First-principles data

half-Heusler SnNiHf | r2SCAN0 | polycrystalline shear modulus G: 94.4 GPa | polycrystalline Young's modulus E: 233 GPa | isotropic Poisson's ratio: 0.235 | elastic constant C11: 283 GPa | elastic constant C12: 78.2 GPa | elastic constant C13: 78.2 GPa; vs experimental value: shear modulus 65.9 GPa (half-Heusler, isotropic polycrystal, printed as c44, RUS), Young's modulus 161.1 GPa (half-Heusler, polycrystal, RUS), Poisson's ratio 0.223 (half-Heusler, polycrystal, RUS)
ZrSiS [P4/nmm] | DFT (PBE) | polycrystalline shear modulus G: 87.8 GPa | polycrystalline Young's modulus E: 214 GPa | isotropic Poisson's ratio: 0.218 | elastic constant C11: 256 GPa | elastic constant C12: 72.1 GPa | elastic constant C13: 77.2 GPa
chalcopyrite AlCuS2 [I-42d] | MS2 | polycrystalline shear modulus G: 36.6 GPa | polycrystalline Young's modulus E: 96.5 GPa | isotropic Poisson's ratio: 0.318 | elastic constant C11: 117 GPa | elastic constant C12: 70.7 GPa | elastic constant C13: 74.2 GPa
BaV2O6·H2O [P212121] | vdW-DF2 | polycrystalline shear modulus G: 16.5 GPa | polycrystalline Young's modulus E: 42.4 GPa | isotropic Poisson's ratio: 0.285 | elastic constant C11: 60.4 GPa | elastic constant C12: 28.1 GPa | elastic constant C13: 23.8 GPa
PbBi2S4 [Pnma] | BLYP (remark: it relaxed far from the starting structure) | polycrystalline shear modulus G: 9.54 GPa | polycrystalline Young's modulus E: 24.8 GPa | isotropic Poisson's ratio: 0.297 | elastic constant C11: 26.8 GPa | elastic constant C12: 8.2 GPa | elastic constant C13: 0.5 GPa
Eu3Fe5O12 [Ia-3d] | r2SCAN+rVV10 | polycrystalline shear modulus G: 72.1 GPa | polycrystalline Young's modulus E: 188 GPa | isotropic Poisson's ratio: 0.302 | elastic constant C11: 261 GPa | elastic constant C12: 106 GPa | elastic constant C13: 106 GPa; vs experimental value: shear modulus 74.5 GPa (garnet, 298 K, Hill average of single-crystal stiffnesses), Young's modulus 192.6 GPa (garnet, 298 K, Hill average of single-crystal stiffnesses), Poisson's ratio 0.293 (garnet, 298 K, Hill average of single-crystal stiffnesses), C11 251 GPa (garnet, single crystal, 300 K), C12 107 GPa (ultrasonic velocities)
rocksalt SrTe | MS2 | polycrystalline shear modulus G: 22.4 GPa | polycrystalline Young's modulus E: 55.4 GPa | isotropic Poisson's ratio: 0.239 | elastic constant C11: 85.1 GPa | elastic constant C12: 10.6 GPa | elastic constant C13: 10.6 GPa
Na3Li(SO4)2·6H2O [R3c] | r2SCAN+rVV10 | polycrystalline shear modulus G: 16.7 GPa | polycrystalline Young's modulus E: 43.5 GPa | isotropic Poisson's ratio: 0.303 | elastic constant C11: 60.6 GPa | elastic constant C12: 25.4 GPa | elastic constant C13: 24.0 GPa
rhombohedral BiFeO3 [R3c] | r2SCAN0 | polycrystalline shear modulus G: 43.2 GPa | polycrystalline Young's modulus E: 113 GPa | isotropic Poisson's ratio: 0.313 | elastic constant C11: 232 GPa | elastic constant C12: 108 GPa | elastic constant C13: 30.7 GPa; vs experimental value: C11 215 GPa (by acoustic pump-probe spectroscopy, on a single crystal)
hexagonal WC [P-6m2] | revPBE+D3 | polycrystalline shear modulus G: 302 GPa | polycrystalline Young's modulus E: 726 GPa | isotropic Poisson's ratio: 0.203 | elastic constant C11: 744 GPa | elastic constant C12: 245 GPa | elastic constant C13: 178 GPa; vs experimental value: shear modulus 282 GPa (hexagonal), Young's modulus 708.04 GPa, Poisson's ratio 0.22 (298 K), C11 720 GPa (single crystal), C12 254 GPa (single crystal, ultrasonic pulse-echo), C13 267 GPa (single crystal)
half-Heusler CoZrSb [F-43m] | vdW-DF2 | polycrystalline shear modulus G: 62.1 GPa | polycrystalline Young's modulus E: 157 GPa | isotropic Poisson's ratio: 0.263 | elastic constant C11: 211 GPa | elastic constant C12: 60.0 GPa | elastic constant C13: 60.0 GPa; vs experimental value: Young's modulus 207 GPa (sound velocities)
beta-brass (ZnCu) | revPBE+D3 | polycrystalline shear modulus G: 44.1 GPa | polycrystalline Young's modulus E: 120 GPa | isotropic Poisson's ratio: 0.362 | elastic constant C11: 154 GPa | elastic constant C12: 140 GPa | elastic constant C13: 140 GPa; vs experimental value: shear modulus 36.9 GPa (298 K, Hill average of single-crystal elastic constants, ultrasonic), Poisson's ratio 0.356 (298 K, adiabatic, Hill average of single-crystal elastic constants, ultrasonic), C11 140 GPa (0 K, ultrasonic pulse-echo down to 4.2 K), C12 109.7 GPa (single crystal); ZnCu (bcc): Young's modulus 98.067 GPa (polycrystal)